First-principles data

rhombohedral CdPbS2 in R-3m by revPBE → atomic volume 24.5 A^3/atom
hexagonal ZnGeN2 in P-6m2 by optB88-vdW → atomic volume 13.5 A^3/atom; vs lab value: ZnGeN2 (Pna21): volume = 11.40 Å³/atom (diffraction)
trigonal Ga2PAs in P3m1 by DFT-PBE → atomic volume 22.2 A^3/atom
tetragonal CuRuLa2Sb4 in P-4m2 by MACE-MPA-0 (machine-learned potential) → atomic volume 25.4 A^3/atom
orthorhombic NiPdPtFe in Pmmm, +1.5% isotropic strain within the (010) plane by PET-OMat-S (machine-learned potential) → atomic volume 13.8 A^3/atom
hexagonal GaSc2N3 in P6_3/mmc by DFT-PBEsol → atomic volume 12.4 A^3/atom
tetragonal Zn2AuV in P4/mmm by DFT-PBEsol → atomic volume 14.4 A^3/atom
chalcopyrite SnZnSb2, 1 GPa by DFT-r2SCAN → atomic volume 30.9 A^3/atom
HfTiO4 in R-3m by DFT-PBEsol → atomic volume 9.9 A^3/atom
rhombohedral W2Ta4HfC7 in R3m, +1.5% isotropic strain within the (0001) plane by PET-OMat-S (machine-learned potential) → atomic volume 11.4 A^3/atom
Pd by DFT (LDA) → atomic volume 14.2 A^3/atom; vs lab value: volume = 14.75 Å³/atom (diffraction)
tetragonal Ta3SbO10 in P4mm, 6 GPa by DFT-PBEsol → atomic volume 17.9 A^3/atom
monoclinic NbTaO5 in P2_1/m by PET-MAD-S 1.6 (machine-learned potential) → atomic volume 13.9 A^3/atom
orthorhombic AgMo in Cmmm, -1.6% isotropic strain within the (100) plane by DFT-r2SCAN → atomic volume 16.1 A^3/atom
orthorhombic Ga3PAs2 in Imm2 by GFN1-xTB (tight binding) → atomic volume 23.4 A^3/atom
ZrTiSi2 in Pmc21, -0.5% uniaxial strain along [001] by PET-OMAD-S (machine-learned potential) → atomic volume 16.0 A^3/atom
tetragonal CrN in I4/mmm, 5 GPa by DFT-PBE → atomic volume 8.7 A^3/atom; vs lab value: CrN (Fm-3m) at ambient pressure: volume = 8.92 Å³/atom (diffraction)
monoclinic Pb6S5Se in C2/m, +3% isotropic strain within the (100) plane by DFT-PBEsol → atomic volume 27.1 A^3/atom
PbHgSeTe in P3m1 by DFT-PBE → atomic volume 38.8 A^3/atom
orthorhombic TaPb2ScO6 in Pmm2, +1% isotropic strain within the (001) plane by DFT-PBEsol → atomic volume 13.7 A^3/atom
B2 MgAg in Pm-3m by PET-MAD-S 1.6 (machine-learned potential) → atomic volume 18.0 A^3/atom; vs lab value: volume = 16.85 Å³/atom (diffraction)
orthorhombic Al2Ga3P2Sb3 in Imm2 by PET-MAD-S 1.6 (machine-learned potential) → atomic volume 25.3 A^3/atom
trigonal Zn5CdO6 in P3m1, -1.5% isotropic strain within the (0001) plane by PET-OMat-S (machine-learned potential) → atomic volume 12.9 A^3/atom
tetragonal Co2PdFe in I4/mmm, +1.2% isotropic strain within the (001) plane by EAM (force field) → atomic volume 12.4 A^3/atom
rhombohedral CdCaC2O6 in R-3 by DFT-PBEsol → atomic volume 11.8 A^3/atom
cubic PaYBa2O6 in Fm-3m, 10 GPa by DFT-PBEsol → atomic volume 15.6 A^3/atom
tetragonal TiCa2GeN4 in I-4, uniaxial [100] strain of -3% by PET-OMAD-S+D3(BJ) (machine-learned potential) → atomic volume 12.7 A^3/atom
orthorhombic TiTa2ZrSi4 in Pmmm, 4.5 GPa by DFT-PBEsol → atomic volume 15.2 A^3/atom
tetragonal Al5P2As3 in I-4m2 by MACE-MPA-0 (machine-learned potential) → atomic volume 22.2 A^3/atom
R8 Si in R-3, -2% biaxial strain in the (0001) plane by SCC-DFTB (tight binding) → atomic volume 17.7 A^3/atom; vs lab value: unstrained Si (Fd-3m): volume = 20.02 Å³/atom (298 K, diffraction)
K5MnF9 in Pmc21 by PBE+U → atomic volume 18.2 A^3/atom
Ti2VWSi8 in C222 by rev-vdW-DF2 → atomic volume 13.6 A^3/atom